First-principles data

CSn3 (P3m1) / HSE06 / mean atomic volume 23.2 Å3/atom
scheelite lutetium orthovanadate, +1.2% biaxial strain in the (110) plane / PBEsol / mean atomic volume 11.3 Å3/atom [experiment: unstrained LuVO4 (I41/amd): volume = 12.80 Å³/atom (298 K, diffraction)]
BaNiSnSb (Cmcm) / PBEsol / mean atomic volume 25.3 Å3/atom
Fe2CoSi (I-4m2) / SOGGA11 / mean atomic volume 11.5 Å3/atom
C3Si5 (R3m) / LDA / mean atomic volume 11.6 Å3/atom
In2SnTe (I-42d) / LDA / mean atomic volume 34.7 Å3/atom
Nb3Sb (Pm-3n), +2.4% biaxial strain in the (110) plane / r²SCAN+SOC / mean atomic volume 18.9 Å3/atom [experiment: unstrained Nb3Sb (Pm-3n): volume = 18.24 Å³/atom (diffraction)]
In2SnI4 (C2/m), at 1 GPa / PET-OMAD-S (machine-learned potential) / mean atomic volume 34.7 Å3/atom
L10 NiPd / PET-OMat-S (machine-learned potential) / mean atomic volume 13.2 Å3/atom
HfFePt2 (P4/mmm) / r2SCAN / mean atomic volume 15.4 Å3/atom
Ba2ZnSeO6 (Fm-3m) / HSE06 / mean atomic volume 12.6 Å3/atom
MgZn2SbS4 (I-42m) / r2SCAN / mean atomic volume 23.1 Å3/atom
AlGa3Sb3As (Pm) / PBEsol / mean atomic volume 27.1 Å3/atom
zinc-blende ZnTe, at 4 GPa / PBEsol / mean atomic volume 26.1 Å3/atom [experiment: ZnTe (F-43m) at ambient pressure: volume = 28.22 Å³/atom (diffraction)]
In2SnGeAs2 (P1) / PBEsol / mean atomic volume 24.7 Å3/atom
Ga4P3Bi (P-43m) / r2SCAN / mean atomic volume 22.8 Å3/atom
Hg6S5Se (P31m) / rev-vdW-DF2 / mean atomic volume 27.5 Å3/atom
ZrSn2S5Se (P3m1), +1.6% biaxial strain in the (0001) plane / PET-OMat-S+D3(BJ) (machine-learned potential) / mean atomic volume 23.3 Å3/atom
Ru4RhPt (P-6m2) / LDA+SOC / mean atomic volume 13.4 Å3/atom
Ba2Nb2O7 (C2/m), at 12 GPa / SevenNet-l3i5 (machine-learned potential) / mean atomic volume 14.6 Å3/atom
2H delafossite silver aluminate, +0.75% biaxial strain in the (11-20) plane / CHGNet 0.3.0 (machine-learned potential) / mean atomic volume 11.5 Å3/atom [experiment: unstrained AgAlO2 (P63/mmc): volume = 11.09 Å³/atom (diffraction)]
ZnZrO3 (R-3) / r2SCAN / mean atomic volume 11.7 Å3/atom
tetragonal barium titanate / rigid-ion Morse (force field) (remark: doubtful) / mean atomic volume 12.8 Å3/atom [experiment: volume = 12.86 Å³/atom (diffraction)]
La2AlGaO6 (R-3) / HSE06 / mean atomic volume 11.3 Å3/atom
RuAsSe (P21/c) / r2SCAN / mean atomic volume 17.7 Å3/atom
InAl2GaAsSb3 (Pm) / TM / mean atomic volume 28.4 Å3/atom
HfCu4Au (F-43m) / MACE-MPA-0 (machine-learned potential) / mean atomic volume 13.9 Å3/atom
A15 V3Pt (Pm-3n), +0.75% uniaxial strain along [110] / r2SCAN / mean atomic volume 13.7 Å3/atom [experiment: unstrained V3Pt (Pm-3n): volume = 13.95 Å³/atom (diffraction)]
TaPt (P4/mmm) / SevenNet-l3i5 (machine-learned potential) / mean atomic volume 16.6 Å3/atom
Y3Ru2Au (P4/mmm) / r2SCAN / mean atomic volume 20.7 Å3/atom
GaAl3P2Bi2 (R3m), -0.75% biaxial strain in the (0001) plane / PBEsol+D3(BJ) / mean atomic volume 24.6 Å3/atom
Zr2V3Cr (R-3m) / r2SCAN / mean atomic volume 16.1 Å3/atom